Formula	Symmetry	Case	Theory	Remark	Result	experimental value
monoclinic WTi3S3Se5	Pm	-	r2SCAN+rVV10	-	density of states within about 0.4 eV of the Fermi energy 0.433 states/eV per atom	-
trigonal CoPd	P3m1	+2.4% uniaxial strain along [0001], other dimensions held	DFT (PBE)	-	density of states within about 0.2 eV of the Fermi energy 1.073 states/eV per atom; spin polarization P close to the Fermi level -68.65 %; max. atomic spin moment ms 2.058 μB; strain energy Es 6.970 meV per atom; uniaxial normal stress (compression negative) 6.663 GPa	unstrained CoPd (phase not stated): ordered moment 2 μB (for Co, neutron diffraction)
rhombohedral Pb2ZrSnO6	R3m	-	SevenNet-l3i5 (machine-learned potential)	-	lowest zone-center optical phonon frequency (negative if imaginary) -94.04 1/cm	-
PbHfSb2S2	P4mm	-	DFT (r2SCAN)	-	formation energy per atom -0.61 eV per atom	-
B2 MgAg	Pm-3m	+3% uniaxial strain along [110], other dimensions held	PET-OMAD-S (machine-learned potential)	-	strain energy Es 5.585 meV per atom; uniaxial normal stress (compression negative) 3.279 GPa	-
CaCdZnO3	P3m1	-1.5% biaxial strain in the (0001) plane	DFT (PBEsol)	-	calculated band gap Eg 0.58 eV	-
monoclinic In2GaPAs2	Cm	-	DFT (PBEsol)	-	shortest Ga nearest-neighbour distance 2.355 Å; distance from Ga to its farthest first-shell neighbor 2.482 Å	-
rhombohedral Ta2TiC2	R-3m	-	PET-OMat-S (machine-learned potential)	-	Hill-averaged shear modulus GH 134.6 GPa; VRH-averaged elastic modulus E 339.4 GPa; c11 436.1 GPa; c12 115.8 GPa; c13 144.2 GPa; c33 446.0 GPa	-
PtBi	Pm-3m	-	PET-OMat-S (machine-learned potential)	-	Debye characteristic temperature from elastic data 114.8 K	PtBi (P63/mmc): Debye temperature 158 K (from the low-temperature heat capacity, on a single crystal)
orthorhombic SnGe3O8	Pmmm	+3% biaxial strain in the (001) plane, other dimensions held	rigid-ion Morse (force field)	-	strain energy Es 36.14 meV per atom; average in-plane stress (tensile positive) 17.84 GPa	-
Ge3Si3N8	C2	-	DFT (PBE)	-	electron effective mass m* 0.39 m₀	-
tetragonal AgI	P4/nmm	+3% biaxial strain in the (001) plane, other dimensions held	PBE+D3(BJ)	without LO-TO splitting	highest phonon wavenumber at q = 0 (without LO–TO splitting) 114 1/cm	AgI (P63mc): highest zone-centre phonon 112 cm⁻¹ (nanostructure, Raman scattering)
tetragonal In4PSb3	P-4m2	-	PET-MAD-S 1.6 (machine-learned potential)	-	atomic volume 32.4 Å³ per atom	-
rhombohedral SnGeS2	R-3m	-	DFT (PBEsol)	-	lowest zone-center optical phonon frequency (negative if imaginary) -57.85 1/cm	-
monoclinic W3CrP8	Cm	-	DFT (PBE)	-	magnetization M 0.00 Bohr magnetons per atom	-
Mo4SSe7	Pm	-	rev-vdW-DF2	-	hole effective mass (harmonic mean over directions) 0.956 m₀	-
orthorhombic NbGeO4	Cmmm	-	MACE-MPA-0 (machine-learned potential)	-	Hill-averaged shear modulus GH 93.12 GPa; VRH-averaged elastic modulus E 240.1 GPa; Poisson's ratio νH in the Hill approximation 0.289; longitudinal sound velocity vl (polycrystalline) 7.421 km s⁻¹; vt (polycrystal) 4.041 km s⁻¹; Debye characteristic temperature from elastic data 600.9 K	-
tetragonal Pt2NCl	P-4m2	-1.6% biaxial strain in the (001) plane	DFT (PBEsol)	doubtful	strain energy Es 4.033 meV per atom	-
trigonal K2PtC2	P-3m1	+2% uniaxial strain along [11-20]	DFT (PBE)	-	strain energy Es 0.814 meV per atom; uniaxial normal stress (compression negative) 0.529 GPa	-
tetragonal AuCuAl4	I422	-	DFT (r2SCAN)	-	density of states within about 0.2 eV of the Fermi energy 0.317 states/eV per atom	-
Ba2TiSnO6	Amm2	+1% uniaxial strain along [001]	DFT (r2SCAN)	-	electron effective mass m* 0.45 m₀	-
SnSi2Ge3	P3m1	+0.8% uniaxial strain along [1-100]	PET-OMAD-S (machine-learned potential)	-	strain energy Es 0.424 meV per atom; uniaxial normal stress (compression negative) 0.723 GPa	-
WTiAl10	P312	-3% uniaxial strain along [0001]	DFT (PBEsol)	-	calculated band gap Eg 0.00 eV	-
4H-ZnS	P63mc	started as P63mc	MACE-MPA-0 (machine-learned potential)	-	ΔE relative to R3m (form 1) 1.02 meV per atom	-
trigonal Hf3V2S2Se8	P3m1	+0.8% uniaxial strain along [1-100]	PBE+D3(BJ)	-	atomic volume 21.6 Å³ per atom	-
rhombohedral Ta2Si3C2Ge3	R3m	-	DFT (PBE)	-	atomic volume 16.1 Å³ per atom	-
rhombohedral PtCoOSe	R3m	+1.5% uniaxial strain along [11-20]	DFT (PBE)	-	⟨ε⊥⟩ -0.446 %	-
rhombohedral Hg2PI	R3m	-	r2SCAN+D4	doubtful	density of states within about 0.2 eV of the Fermi energy 0.041 states/eV per atom	-
rhombohedral In3GaH12	R-3m	-	DFT (PBEsol)	-	atomic volume 15.5 Å³ per atom	-
Al2SnWO8	Cm	+3.38% shear strain between [100] and [010]	HSE06@PBE	-	calculated minimum vertical band gap 3.945 eV	-
ZnAl2P2I2	R3m	-	DFT (LDA)	-	density of states within about 0.4 eV of the Fermi energy 0.314 states/eV per atom	-
monoclinic NaInI2O6	Pc	-	DFT (PBEsol)	-	atomic volume 21.5 Å³ per atom	-